Calculated properties

PdS₂ (P-3m1); PBE+D3(BJ); formation enthalpy: -0.31 eV per atom [observed: PdS2 (Pbca): formation enthalpy -78.21 kJ/mol (298 K, experimental value quoted from the compilation of Kubaschewski et al.)]
Ge₅Si (Imm2), -3% axial strain in the [100] direction; Tersoff (force field) (remark: without LO-TO splitting); highest-frequency Γ mode without LO–TO splitting: 437 cm-1
ZrVCoSi₂ (I-4m2); PBEsol; a-axis length: 3.722 Å; lattice parameter c: 10.35 Å; density: 5.957 g/cm³; nearest-neighbor distance averaged over all atoms: 2.441 Å
Hg (P6/mmm); PBE; density: 11.58 g/cm³ [observed: Hg (solid, R-3m): density 14.193 g/cm³ (solid at melting point)]
RbLaAsCl (R3m), -1% (0001) biaxial strain; SevenNet-0 (machine-learned potential); volume: 33.9 A^3/atom
VMnB₄ (Pmmm), -1.2% (100) biaxial strain; PBE; electronic DOS in a window of about ±0.2 eV centered on the Fermi energy: 0.397 states/eV per atom; spin polarisation near the Fermi level: 5.59 %; largest atomic spin magnetic moment: 1.609 μ_B; energy difference ΔE with respect to the unstrained lattice: 4.551 meV/atom; mean biaxial stress (tension positive): -7.720 GPa
Mn2IrCo (C2/m), at 5 GPa; PBEsol (remark: not the ground state); longest Ir–X distance (X = first-shell neighbor): 2.547 Å; relative volume change: -1.534 %
Pt₃NiSi₄ (Cmc2₁), -3% (001) biaxial strain; PBE; calculated energy gap: 0.00 eV
InAg7O4 (C2/m); MACE-MPA-0 (machine-learned potential); volume: 19.0 A^3/atom
ScVSi2 (Pmn21), -1% biaxial strain in the (001) plane; PBE; calculated energy gap: 0.00 eV
Ag₅CuSn₂ (Pm); MACE-MPA-0 (machine-learned potential); bulk modulus K: 69 GPa
TiMoRu₆ (P-6m2), -1.6% (11-20) biaxial strain; PBEsol; a-axis length: 5.407 Å; lattice parameter c: 4.219 Å; density: 11.48 g/cm³; nearest-neighbor distance averaged over all atoms: 2.622 Å; minimum distance from Ti to its nearest neighbors: 2.611 Å; longest Ti–X distance (X = first-shell neighbor): 2.771 Å